Compound; Space group; Theory; Result; experiment
GeSc2Te4; #119; DFT-PBE; theoretical band gap 0.2 eV; -
scandium (Sc); #229; AM05; mean atomic volume 24 Å^3/atom; Sc (P63/mmc): volume = 25.00 Å³/atom (diffraction)